Calculated properties

When tetragonal CdSn3O4 [P4mm] is calculated with PBE+D3(BJ), the computed direct band gap is 1.194 eV.
We ran HSEsol on Cs2SnI6 double perovskite and found that its computed direct band gap is 0.948 eV.
We ran GW (G0W0@PBEsol) on cubic PbFCl [F-43m] and found that its computed direct band gap is 5.757 eV. In the lab, PbFCl (P4/nmm) shows a band gap of 5.2 eV (single crystal, reflection spectroscopy).
When Ca3Zn6As3BiP2 [P31m] (+1.6% uniaxial strain along [11-20]) is calculated with HSEsol, the computed direct band gap is 0.907 eV.
We ran LDA on monoclinic HfS3 [P21/m] and found that its computed direct band gap is 0.907 eV. Experiment gives HfS3 (monoclinic ZrSe3-type, P21/m) a smallest direct gap of 2.3 eV (nanostructure, UV-vis-NIR absorption).
We ran HSE06 on In4Se3S [R3m] (-2.4% biaxial strain in the (0001) plane, other dimensions held) and found that its computed direct band gap is 1.148 eV.
When 1T-SnSe2 [P-3m1] is calculated with GW (G0W0@PBE), the computed direct band gap is 1.325 eV. In the lab, it shows a smallest direct gap of 1.62 eV (CdI2 type (C6), direct transition, optical absorption).
When 2H-MoTe2 [P63/mmc] (-1% uniaxial strain along [11-20]) is calculated with HSE06@PBE, the computed direct band gap is 1.443 eV. In the lab, unstrained MoTe2 (P63/mmc) shows a smallest direct gap of 1.06 eV (spectroscopic ellipsometry).